Computed values

At the PBE level, α-cristobalite germanium dioxide (P4₁2₁2, tetragonal) ((001) plane strained biaxially by -2.4%) shows a strain normal to the (001) plane of 1.269 %.

Measurements on unstrained K2HgO2 (I4/mmm) find a = 3.92, c = 13.974 Å (diffraction). According to PBEsol, K2HgO2 (I4/mmm) (+1% uniaxial strain along [110]) has a lattice constant a of 3.909 Å, a lattice constant c of 13.92 Å, a density of 4.852 g/cm³, a mean distance to the nearest neighbour of 2.237 Å, a shortest distance from O to its first shell of neighbours of 1.980 Å and a longest distance from O to its first shell of neighbours of 1.980 Å.

In experiments on Sn (I41/amd), the Poisson's ratio is 0.34 (polycrystal, rolled). At the PBE level, body-centered tetragonal tin (I4/mmm, tetragonal) shows an elastic constant C13 of 44.59 GPa, an elastic constant C33 of 46.00 GPa, an elastic constant C44 of 20.03 GPa and a Poisson's ratio (Hill average) of 0.420.

According to PBE, PtPdF8 (C2) (-0.5% uniaxial strain along [100]) has a calculated band gap of 0.66 eV.

According to rigid-ion Morse (force field), monoclinic magnesium metasilicate (MgSiO₃) (C2/m, monoclinic) (uniaxial strain ∥ [010]: +2.25%, transverse dimensions constant) has an energy relative to the unstrained cell of 5.367 meV/atom and a uniaxial stress, positive in tension of 7.353 GPa.

When ZnS (P63mc) is measured, the band gap is 3.85 eV (4H). According to HSE06@PBE, 4H-ZnS (P63mc) (started as P63mc (form 1)) has a calculated smallest direct gap of 3.184 eV.

According to LDA, hexagonal SbNbS₄ (P-6m2, hexagonal) has a lowest optical phonon at the zone centre (negative if imaginary) of 28.79 cm⁻¹.

According to PET-OMat-S (machine-learned potential), HfZr2NbO8 (P-4m2) (-3% biaxial strain in the (110) plane) has an energy relative to the unstrained cell of 25.10 meV/atom and a mean in-plane stress, positive in tension of -12.93 GPa.

According to PBEsol, hexagonal Al₂BN₃ (P6₃mc, hexagonal) (pressurized to 8 GPa) has a mean electron mass of 0.50 electron masses.

According to mBJ, monoclinic Cd₄Hg₄S₇Se (Pm, monoclinic) has a calculated smallest direct gap of 1.298 eV.

At the PET-OMat-S (machine-learned potential) level, orthorhombic MnFePtNi₉ (Amm2, orthorhombic) shows an energy of formation of -0.09 eV per atom.

At the GFN1-xTB (tight binding) level, wurtzite SiGe shows an energy relative to the Pm structure of 26.51 meV/atom.

Experiment gives GaAl2N3 (alloy, P63mc) a band gap of 4.87 eV (film, optical transmittance and reflectance). At the PBE0@PBE level, GaAl2N3 (P3m1) (+1% biaxial strain in the (0001) plane) shows a calculated band gap of 4.70 eV.

At the PBEsol level, wurtzite zinc selenide (P6₃mc, hexagonal) (+1.5% equibiaxial strain in (0001), other strain components zero) shows a mean distance to the nearest neighbour of 2.463 Å, a shortest distance from Zn to its first shell of neighbours of 2.463 Å and a longest distance from Zn to its first shell of neighbours of 2.468 Å.

At the PBE+D3(BJ) level, 1T-HfSe2 (P-3m1) shows a lowest optical phonon at the zone centre (negative if imaginary) of 97.83 cm⁻¹.

According to PBEsol, rhombohedral InAlO₃ (R3c, rhombohedral) (cell parameters taken from BiAlO₃) has a mean electron mass of 0.24 electron masses.

At the PBEsol level, trigonal Cd₄S₃Te (P3m1, trigonal) (-3.6% equibiaxial strain in (0001), other strain components zero) shows an energy relative to the unstrained cell of 30.86 meV/atom and a mean in-plane stress, positive in tension of -5.176 GPa.

In experiments on unstrained LaAlO3 (R-3c), the band gap is 5.6 eV (single crystal, optical measurement). At the GW (G0W0 from PBE) level, cubic perovskite lanthanum aluminate (+1.5% equibiaxial strain in (001), other strain components zero) shows a calculated smallest direct gap of 4.807 eV.

According to LDA, PtCoSi2 (Pmc21) (+2.4% uniaxial strain along [100]) has a calculated band gap of 0.00 eV.

At the PBEsol level, Mg2P2O7 (C2/m) (on the lattice of Mg2As2O7) (remark: doubtful) shows a hole mass (harmonic mean over directions) of 2.588 m_e.

At the HSE06@PBE level, monoclinic Sr₂HfSnO₆ (C2/m, monoclinic) (pressurized to 3 GPa) shows a calculated smallest direct gap of 5.851 eV.

According to PBE+D3(BJ), InTaAs2Cl2 (Pm) (+0.8% biaxial strain in the (001) plane) has a lattice constant a of 6.046 Å, a lattice constant b of 3.646 Å, a lattice constant c of 7.085 Å, a density of 5.507 g/cm³, a mean distance to the nearest neighbour of 2.549 Å and a shortest distance from As to its first shell of neighbours of 2.469 Å.

At the PBE+D3(BJ) level, hexagonal MoReS₄ (P-6m2, hexagonal) (pressurized to 8 GPa) shows a volume of 15.4 Å³ per atom.

According to PBEsol, trigonal Na₂CoGaO₄ (P-3m1, trigonal) has a mean electron mass of 1.94 electron masses.